First-principles data

HSE06 hybrid DFT predicts that a Nb-on-Ti substitution in trigonal Ti2W [P-3m1] (1 out of 36) (remark: doubtful: the cells may differ in a second way, such as a distortion that only some of them made, so their differences needn't come from the stated change) has a substitutional energy of -0.34 eV.

HISS predicts that C substituting for B in VW2B2 [P4/mbm] (1 in 12) has an average DOS within approximately ±0.4 eV of the Fermi level of 0.296 states/eV per atom.

HSE06 hybrid DFT predicts that the (100) facet of orthorhombic silver thioarsenate [Pmn21] (7.7 Å thick film) has a calculated VBM–CBM gap of 2.66 eV.

r2SCAN meta-GGA gives a Ru-on-Co substitution in B2 cobalt aluminide [Pm-3m] (1 out of 16) a lattice parameter a of 2.835 Å, an average of the 8 shortest interatomic distances from the doping site of 2.481 Å and a ΔV_atom/V_atom of 1.261 %.

MACE-MPA-0 (machine-learned potential) predicts that tetragonal TiTaCu [P4/nmm] has a Hill-averaged shear modulus G_H of 50.63 GPa, a Young's modulus E in the Hill approximation of 137.5 GPa, a C11 of 187.0 GPa, a C12 of 147.7 GPa, a C13 of 129.8 GPa and a C33 of 272.9 GPa.

r2SCAN+rVV10 gives langasite-type Sr3Fe3Si2NbO14 (remark: not the ground state) a largest local spin magnetic moment μ_spin of 3.884 μ_B. In the lab, Sr3Fe3Si2NbO14 (P321) shows an ordered moment of 3.87 μB (for Fe, 1.8 K, neutron powder diffraction).

r2SCAN meta-GGA gives monoclinic Hf3Ti3Mo2N8 [P2/m] a formation energy of -1.54 eV per atom.

DFT-LDA predicts that tetragonal Cd5Se3Te2 [I-4m2] has a calculated max. energy gap near E_F of 0.217 eV and a calculated E_gap (HOMO-LUMO) of 0.217 eV. When CdSe0.6Te0.4 (hexagonal, P63mc) is measured, the band gap is 1.55 eV (film, optical absorption).